PBEsol gives Hg2Mg3Se4Te in Imm2 a V/N of 28.5 Å³/atom.
B3LYP predicts that CH6F6N3As in R-3m (under an applied pressure of 1.5 GPa) has a calculated minimum direct band gap of 5.231 eV.
PET-OMat-S (machine-learned potential) predicts that TiCu2Al in P6_3/mmc has a V/N of 14.1 Å³/atom. Experiment gives TiCu2Al (Fm-3m) a volume of 13.66 Å³/atom (diffraction).
r2SCAN gives Pb6CdS7 in I4/mmm (-1% biaxial strain parallel to (001)) a calculated Eg of 0.96 eV.
HSE06 predicts that CdSnCl6 in R-3 (in the CdRhCl6 lattice) has a calculated Eg of 3.54 eV.
rVV10 gives C2H7N3O2 in P-1 (-2.4% biaxial strain in the (010) plane) a total energy per atom referenced to zero strain of 1.005 meV/atom and an avg. in-plane stress (+ = tension) of -0.922 GPa.
PBEsol gives ScTaPt4Ga2 in P-6m2 a V/N of 16.4 Å³/atom.
r2SCAN gives Sr4Sn3Si in Pmm2 a density of states N(E) averaged over approximately EF ± 0.2 eV of 0.357 states/eV per atom.
r2SCAN predicts that V3B4 in Immm (at 2 GPa) has a V/N of 8.4 Å³/atom. When V3B4 (Immm) at ambient pressure is measured, the volume is 8.62 Å³/atom (295 K, diffraction).
PBEsol predicts that Co3PtPdNi7 in Fmmm has a mass density of 10.95 g/cm^3, a mean distance to the closest neighbouring atom of 2.482 Å, an a of 7.129 Å, a cell parameter along the b axis of 7.135 Å, a c-axis length of 21.21 Å and an average of the 12 shortest interatomic distances from the Co site of 2.515 Å.
PBEsol predicts that AuZn2 in Immm has a density of states N(E) averaged over approximately EF ± 0.2 eV of 0.258 states/eV per atom, a mean magnitude of the group velocity on the Fermi surface of 11.91 10⁵ m/s, a GH of 21.10 GPa, an aggregate Young's modulus Y (VRH) of 59.78 GPa, a Poisson's ratio (Hill) of 0.416 and an isotropic aggregate VP of 3.486 km s⁻¹.
r2SCAN gives AlTi in C2/m a V/N of 18.0 Å³/atom.